InGeO3 [P-31m]
functional: WC
harmonic average of the effective mass of holes over crystal directions: 0.771 m_0

NbMoW10 [P-1]
functional: PET-MAD-S 1.6 (machine-learned potential)
remark: without LO-TO splitting
highest optical phonon frequency at Γ: 238 1/cm

Ga3AlP2Sb2 [P3m1], +2% uniaxial strain along [11-20]
functional: SCAN
DOS near E_F (about ±0.2 eV): 0.031 states/eV per atom

ordered Ga0.5Al0.5N [P4/mmm], under 3 GPa
functional: DFT (r2SCAN)
cell length a: 2.913 Å
unit-cell parameter c: 4.124 Å
crystallographic density D_x: 5.917 g cm⁻³
average nearest-neighbor distance ⟨d_NN⟩: 2.060 Å
minimum first-shell distance around N: 2.060 Å
maximum distance from N to its first-shell neighbors: 2.062 Å

orthorhombic BaSi2, -1% axial strain in the [010] direction
functional: DFT (PBEsol)
remark: doubtful
static dielectric constant ε_0: 20

ordered Mg0.5Zn0.5S0.5Se0.5 [P4/mmm]
functional: DFT (r2SCAN)
DOS near E_F (about ±0.2 eV): 0.091 states/eV per atom

antiperovskite Li3TeH
functional: DFT (PBEsol)
calculated minimum direct energy gap: 3.678 eV

BaAu2P2 [P2_1/m]
functional: DFT (PBEsol)
cell volume per atom: 20 Å^3/atom

MnNiSe2 [P-4m2]
functional: rVV10
cell volume per atom: 19 Å^3/atom

LaRuC2 [Amm2]
functional: DFT (PBEsol)
K_0: 161 GPa

LaPt4Ag [F-43m]
functional: PET-MAD-S 1.6 (machine-learned potential)
E_form: -0.8 eV atom⁻¹

ordered Cd0.25Zn0.75Se [P3m1]
functional: optB88-vdW
calculated minimum direct energy gap: 0.753 eV
experimental value: Cd0.25Zn0.75Se (alloy, F-43m): band gap 2.46 eV (film, 15 K, photoluminescence)

K2S [Fm-3m]
functional: PET-OMAD-S (machine-learned potential)
E_form: -1.1 eV atom⁻¹
experimental value: formation enthalpy -376 kJ/mol (298 K)

IBr [P2_1/c], under 1 GPa
functional: rVV10
cell volume per atom: 34 Å^3/atom

K3BAsP [Cc]
functional: DFT (PBEsol)
harmonic average of the effective mass of holes over crystal directions: 1.072 m_0
G_VRH: 7.93 GPa
E_VRH: 20.88 GPa
maximum zone-centre phonon frequency ω_max of the modelled cell: 1055 1/cm
ΔH_mix relative to K3BP2 (C2/c) and K3BAs2 (C2/c): -0.090 meV per atom
Voigt-Reuss-Hill Poisson ratio ν_VRH: 0.317

ordered InP0.2As0.8 [R3m]
functional: DFT (PBEsol)
K_0: 58 GPa